Calculated properties

Crystal & Space group & System & Theory & Remark & Highest optical phonon frequency at Γ [cm⁻¹] & measured \\
\hline
NbH & I4/mmm, No. 139 & +1.5% biaxial strain in the (001) plane, other dimensions held & DFT-r2SCAN & without LO-TO splitting & 1707 & - \\
TiNiSi & P$\bar{6}$2m, No. 189 & - & SevenNet-0 (machine-learned potential) & without LO-TO splitting & 341 & - \\
Lu2GaAlO6 & Cm & - & SevenNet-l3i5 (machine-learned potential) & without LO-TO splitting & 763 & - \\
ZnSnSe2 & Pm & - & MACE-MPA-0 (machine-learned potential) & without LO-TO splitting & 185 & - \\
Co2Ni2Cu & R3m & - & EAM (force field) & without LO-TO splitting & 302 & - \\
Ti$_{3}$InN$_{4}$ & Pm$\bar{3}$m, No. 221 & - & PET-OMAD-S (machine-learned potential) & without LO-TO splitting & 643 & - \\
Hg2Zn4Se3Te3 & P3m1 & +2.25% shear strain between [11-20] and [0001] & SevenNet-l3i5 (machine-learned potential) & without LO-TO splitting & 192 & - \\
TaTi2NbSi8 & Amm2 & - & PET-OMAD-S (machine-learned potential) & without LO-TO splitting & 455 & - \\
LaY$_{2}$LuO$_{6}$ & P3m1, No. 156 & - & SevenNet-0+D3(BJ) (machine-learned potential) & without LO-TO splitting & 542 & - \\
LaHfN$_{2}$ & P4/mmm, No. 123 & - & PET-OMat-S (machine-learned potential) & without LO-TO splitting & 499 & - \\
rock salt AgF & - & - & DFT-PBEsol & without LO-TO splitting & 193 & zone-centre TO phonon 176 cm⁻¹ (low temperature) \\
HfSi & Cmmm, No. 65 & - & PET-MAD-S 1.6 (machine-learned potential) & doubtful: it relaxed to a cell whose proportions differ from the given one's by over 8%; without LO-TO splitting & 313 & - \\
Hf2Ti5N7 & Immm & - & PET-OMAD-S (machine-learned potential) & without LO-TO splitting & 595 & - \\
cubic VFeSb & - & on the lattice of NbFeSb & WC & without LO-TO splitting & 239 & - \\
RuIrGeSi & P4mm, No. 99 & +0.5% biaxial strain in the (001) plane & DFT-PBEsol & without LO-TO splitting & 391 & - \\
HgCd$_{2}$Te$_{3}$ & P3m1, No. 156 & - & DFT-PBEsol & without LO-TO splitting & 151 & - \\
GaAl$_{2}$AsSb$_{2}$ & P3m1, No. 156 & -2.25% biaxial strain in the (0001) plane, other dimensions held & DFT-PBE & without LO-TO splitting & 357 & - \\
fluorite CdF$_{2}$ & Fm$\bar{3}$m, No. 225 & - & DFT-PBEsol & without LO-TO splitting & 301 & highest zone-centre phonon 315 cm⁻¹ (300 K, Raman scattering) \\
FeCoPtNi & Pm & - & PET-OMat-S (machine-learned potential) & without LO-TO splitting & 261 & - \\
PbSe & - & free-standing 2D crystal & PET-OMat-S (machine-learned potential) & without LO-TO splitting & 164 & - \\
antifluorite Li$_{2}$Te & - & at 2 GPa & DFT-PBEsol & without LO-TO splitting & 332 & - \\
Pb2BrI3 & P3m1 & - & SevenNet-l3i5+D3(BJ) (machine-learned potential) & without LO-TO splitting & 121 & - \\
GeSi3 & R3m & - & DFT-r2SCAN & without LO-TO splitting & 500 & Si0.75Ge0.25 (diamond-type random alloy, Fd-3m): highest zone-centre phonon 502 cm⁻¹ (film, 300 K, Raman scattering) \\
Sn$_{3}$Se$_{2}$Te & P$\bar{3}$m1, No. 164 & +1.5% biaxial strain in the (0001) plane, other dimensions held & SevenNet-0 (machine-learned potential) & without LO-TO splitting & 158 & - \\
zinc-blende SiGe & F-43m & - & MACE-MPA-0 (machine-learned potential) & without LO-TO splitting & 316 & Si0.5Ge0.5 (diamond-type random alloy, Fd-3m): highest zone-centre phonon 490 cm⁻¹ (film, 300 K, Raman scattering) \\
AlB2-type TiB$_{2}$ & - & -1% biaxial strain in the (11-20) plane & DFT-r2SCAN & without LO-TO splitting & 920 & - \\
marcasite-type RuP$_{2}$ & Pnnm, No. 58 & +1% uniaxial strain along [100] & MACE-MPA-0+D3(BJ) (machine-learned potential) & without LO-TO splitting & 439 & - \\
cuprite (Cu$_{2}$O) & - & - & PBE+D3 & without LO-TO splitting & 644 & highest zone-centre phonon 605 cm⁻¹ (cuprite, single crystal, infrared reflectance with Kramers-Kronig transformation) \\
W4Ta3 & C2/m & - & EAM (force field) & without LO-TO splitting & 195 & - \\
MgCoO2 & P3m1 & - & MACE-MPA-0 (machine-learned potential) & not the ground state; without LO-TO splitting & 548 & - \\
Ga & Cmce & - & RPBE & without LO-TO splitting & 217 & highest zone-centre phonon 246 cm⁻¹ (Raman scattering) \\
Cd$_{2}$HgS$_{3}$ & Imm2, No. 44 & -2.25% biaxial strain in the (001) plane, other dimensions held & DFT-PBE & without LO-TO splitting & 302 & - \\